First-principles data

Formula	Space group	System	Method	Remark	Highest Γ-point phonon frequency [cm⁻¹]	measured
Ba₄MgAl	P4/mmm	in the unit cell of Ba₄MgIn	r2SCAN	without LO-TO splitting	160	-
IrRhZnGa	F-43m	+3% equibiaxial strain in (110)	r2SCAN	without LO-TO splitting	222	-
CuMn₂InS₄	I-42m	in the unit cell of CuMn₂InSe₄	MACE-MPA-0+D3(BJ) (machine-learned potential)	without LO-TO splitting	258	-
rock-salt InSe	Fm-3m	+2.25% biaxial strain in (001), no Poisson relaxation	PBEsol+SOC	without LO-TO splitting	103	unstrained InSe (gamma (layered), R3m): highest zone-centre phonon 227 cm⁻¹ (Raman)
Y₂Sc₂O	P4/mmm	-	AM05	without LO-TO splitting	422	-
Rb₄Na₂PAs	P-6m2	in the unit cell of K₄Na₂PAs	PBEsol	without LO-TO splitting	181	-
Cd₂Zn₃O₅	Imm2	-	r2SCAN	without LO-TO splitting	543	-
Ba₄SbICl₄	Cm	+1.5% uniaxial deformation along [010]	PBEsol	without LO-TO splitting	186	-